First-principles data

We ran DFT-LDA on HfWTi<sub>2</sub>O<sub>8</sub> (Cm) (under uniaxial strain of +1.5% in the [010] direction) and found that its DOS within ~0.4 eV of E<sub>F</sub> is 0.316 states/eV per atom, its E(ε) − E(0) is 2.654 meV/atom and its σ (uniaxial, tension positive) is 4.897 GPa.
We ran vdW-DF on BN (boron nitride) (P-6m2) (+4.5% biaxial (0001) strain at constant perpendicular cell length) (remark: doubtful) and found that its direction-averaged hole mass m<sub>h</sub> (harmonic mean) is 1.058 mₑ.
We ran PW91 on Y2TaNbO8 (C2) (-3% uniaxial strain along [010]) and found that its E(ε) − E(0) is 6.927 meV/atom and its σ (uniaxial, tension positive) is -6.048 GPa.
We ran HSE03 on B20 CoGe (P213) (at 15 GPa) and found that its calculated band gap is 0.00 eV. In the lab, CoGe (P213) at ambient pressure shows a band gap of 0 eV (metallic, no gap).
When HgSn<sub>2</sub>ZnO<sub>4</sub> (P4/nmm) is calculated with vdW-DF-cx, the DOS within ~0.4 eV of E<sub>F</sub> is 0.202 states/eV per atom.
We ran DFT (PBE) on Mn<sub>6</sub>SnGe (P4/mmm) (+1.5% strain along [100], no Poisson relaxation) (remark: not the ground state) and found that its mean NN distance is 2.606 angstrom, its distance from tin to the closest atom in its first coordination shell is 2.707 angstrom and its distance from Sn to its farthest first-shell neighbor is 2.761 angstrom.
We ran r2SCAN+rVV10 on Y<sub>3</sub>BiO<sub>4</sub>Se<sub>2</sub> (Amm2) and found that its calculated E<sub>g</sub> (direct) is 2.568 eV.
We ran DFT (PBEsol) on ZrV<sub>2</sub>IrSi<sub>4</sub> (Pm) (in the unit cell of ZrTa<sub>2</sub>IrSi<sub>4</sub>) and found that its calculated band gap is 0.00 eV.
When Pb<sub>2</sub>CGe (R3m) (in the unit cell of Sn<sub>2</sub>CGe) is calculated with rSCAN, the DOS within ~0.2 eV of E<sub>F</sub> is 0.196 states/eV per atom and the average band velocity magnitude at E<sub>F</sub> is 5.690 10⁵ m/s.
We ran PET-OMat-S (machine-learned potential) on Ta<sub>2</sub>O<sub>5</sub> (tantalum pentoxide) (I4/mmm) and found that its V/N is 19.3 Å³/atom. Experiment gives Ta2O5 (Pmmm) a volume of 12.73 Å³/atom (diffraction).
When Sb<sub>4</sub>Se<sub>3</sub>Te<sub>3</sub> (P-1) (+1% (001) biaxial strain) is calculated with HSEsol, the calculated band gap is 0.00 eV. As measured, unstrained Sb2Se1.5Te1.5 (alloy) has an optical gap of 0.09 eV (optical properties).
We ran rev-vdW-DF2 on CrBr3 (R-3) (-1% uniaxial strain along [1-100]) and found that its strain averaged over the two transverse directions is 0.221 %.
We ran DFT-LDA on Pt<sub>3</sub>Li<sub>3</sub>ZnSn (Pmm2) and found that its DOS within ~0.2 eV of E<sub>F</sub> is 0.400 states/eV per atom.
When CuScO<sub>2</sub> (copper scandium oxide) (P-6m2) is calculated with DFT-LDA, the calculated band gap is 0.00 eV. In experiments on CuScO2 (phase not stated), the optical gap is 3.3 eV.
When Ba2CuTeSe6 (I4/m) (at 1.5 GPa) is calculated with DFT (PBEsol), the V/N is 26.7 Å³/atom.
We ran DFT-LDA on TiSnS<sub>4</sub> (P3m1) (+2% (0001) biaxial strain) and found that its calculated E<sub>g</sub> (direct) is 0.353 eV.
We ran r2SCAN meta-GGA on cubic aluminum antimonide (remark: without LO-TO splitting) and found that its ω<sub>max</sub>(Γ) is 314 cm⁻¹. In the lab, AlSb (F-43m) shows a highest zone-centre phonon of 319 cm⁻¹ (infrared reststrahlen reflectivity).
When A-type lanthanum oxide (+2% strain along [0001], no Poisson relaxation) is calculated with DFT (PBE), the total (electronic + ionic) dielectric constant is 34.9. Experiment gives unstrained La2O3 (hexagonal, P-3m1) a static permittivity of 30.
When rocksalt lead telluride (Fm-3m) is calculated with HSE06 hybrid DFT, the calculated band gap is 1.22 eV. Measurements on it find a band gap of 0.19 eV (rock salt, 4 K, earlier experiment).
We ran r2SCAN+SOC on a two-dimensional (2D) nanosheet of TaWMoS<sub>6</sub> and found that its DOS within ~0.2 eV of E<sub>F</sub> is 0.252 states/eV per atom.
When HfZrS<sub>2</sub>Se<sub>2</sub> (Cm) (under uniaxial strain of +0.75% in the [001] direction) is calculated with HSE06 hybrid DFT, the calculated E<sub>g</sub> (direct) is 1.177 eV.
We ran DFT (PBEsol) on FeCoNi<sub>2</sub> (Pmm2) (-2% (001) biaxial strain) and found that its DOS within ~0.2 eV of E<sub>F</sub> is 0.723 states/eV per atom, its spin polarization around the Fermi energy is -57.09 %, its maximum local spin moment is 2.741 Bohr magnetons, its E(ε) − E(0) is 9.230 meV/atom and its mean in-plane stress σ<sub>∥</sub> (positive = tensile) is -6.633 GPa.
When B2 TiCu (initially CsCl-type) is calculated with MACE-MPA-0 (machine-learned potential), the energy per atom referenced to the P3m1 structure is -134.9 meV/atom.
When Ga<sub>5</sub>AlN<sub>3</sub>Sb<sub>3</sub> (Pm) is calculated with MACE-MPA-0 (machine-learned potential), the V/N is 22.7 Å³/atom.
When Ag2InGaTe4 (Fmm2) (+1.2% uniaxial strain along [010]) is calculated with DFT-LDA, the V/N is 30.6 Å³/atom.
When Sr2PbO4 (Pbam) (-0.75% uniaxial strain along [100]) is calculated with DFT (PBEsol), the calculated band gap is 1.49 eV. Experimentally, Sr2PbO4 (Pbam) has an optical gap of 1.75 eV (roughly, at room temperature, by diffuse reflectance, on a powder).
When GaFeO<sub>3</sub> (R32) (+2.4% biaxial (11-20) strain at constant perpendicular cell length) is calculated with CHGNet 0.3.0 (machine-learned potential) (remark: not the ground state), the E(ε) − E(0) is 11.27 meV/atom and the mean in-plane stress σ<sub>∥</sub> (positive = tensile) is 7.261 GPa.
We ran r2SCAN meta-GGA on CsLiAu<sub>2</sub>Cl<sub>6</sub> (I-4m2) and found that its electron effective mass m* is 0.17 mₑ.
When MgZnGa<sub>4</sub>O<sub>8</sub> (F-43m) is calculated with DFT (PBEsol), the direction-averaged hole mass m<sub>h</sub> (harmonic mean) is 2.478 mₑ.
We ran r2SCAN meta-GGA on SnSiGe<sub>2</sub>O<sub>8</sub> (P-1) (+0.5% (001) biaxial strain) and found that its V/N is 9.7 Å³/atom.
We ran HSEsol on Al<sub>3</sub>GaO<sub>6</sub> (R3) (at p = 4 GPa) and found that its calculated E<sub>g</sub> (direct) is 6.911 eV. When Al3GaO6 (alloy, R-3c) is measured, the band gap is 7.88 eV (film, XPS energy-loss onset).
We ran DFT-LDA on NaAgSe (P4/nmm) and found that its calculated E<sub>g</sub> (direct) is 0.242 eV.